Calculated properties

## Sr2CuTeO6 (I4/m)
PBEsol results
stiffness matrix element C44: 40.02 GPa
highest spin magnetic moment among all atomic sites: 0.601 μ_B
Poisson's ratio (Hill): 0.328
v_L (polycrystal): 5.582 km s⁻¹
v_t (polycrystal): 2.824 km s⁻¹
Debye characteristic temperature from elastic data: 406.5 K
measured: ordered moment = 0.69 μB (tetragonal double perovskite, powder, for Cu, 1.5 K, neutron diffraction), Debye temperature = 381 K (polycrystal, calorimetric, T^3 term of the heat capacity below 10 K)

## C54 titanium disilicide, biaxially strained by -1.5% in the (010) plane
r²SCAN results
density of electronic states g(E) within roughly 0.2 eV on either side of the Fermi level: 0.333 states/eV per atom
total energy per atom referenced to zero strain: 9.528 meV/atom
mean in-plane stress (negative in compression): -7.609 GPa